DFT results

NiCr3S6O24 (R3) (for T = 300 K) was studied in r2SCAN+U, where its lattice contribution to the thermal conductivity parallel to a equals 1.6 W m⁻¹ K⁻¹, its κ_lat (b axis) equals 1.6 W m⁻¹ K⁻¹ and its lattice thermal conductivity along the c axis equals 1.6 W m⁻¹ K⁻¹.

Within r²SCAN, germanium oxide (I-4m2) (for T = 300 K) is found to have a lattice component of thermal conductivity (κ_l) of 9.7 W m⁻¹ K⁻¹, a lattice thermal conductivity κ_l in the absence of isotopic disorder of 9.9 W m⁻¹ K⁻¹, a lattice thermal conductivity at a grain size of 100 nm of 6.7 W m⁻¹ K⁻¹, a lattice thermal diffusivity of 5.8 mm²/s and a heat-capacity-weighted anharmonic linewidth (% of frequency) of 1.4. When GeO2 (P42/mnm) is measured, the thermal conductivity is 52.9 W/(m K) (film, 1100 nm, along c, 300 K, time-domain thermoreflectance).

Within r²SCAN, garnet-type CGGG (for T = 300 K) is found to have a lattice component of thermal conductivity (κ_l) of 7.5 W m⁻¹ K⁻¹, a lattice thermal conductivity κ_l in the absence of isotopic disorder of 7.5 W m⁻¹ K⁻¹, a lattice thermal conductivity at a grain size of 100 nm of 4.4 W m⁻¹ K⁻¹, a lattice thermal diffusivity of 2.8 mm²/s, a constant-volume heat capacity of 2.68 MJ/(m³ K) and a heat-capacity-weighted anharmonic linewidth (% of frequency) of 1.4.

CaB4O6F2 (P-1) (for T = 300 K) was studied in r²SCAN, where its lattice contribution to the thermal conductivity parallel to a equals 3.0 W m⁻¹ K⁻¹, its κ_lat (b axis) equals 3.3 W m⁻¹ K⁻¹ and its lattice thermal conductivity along the c axis equals 1.4 W m⁻¹ K⁻¹.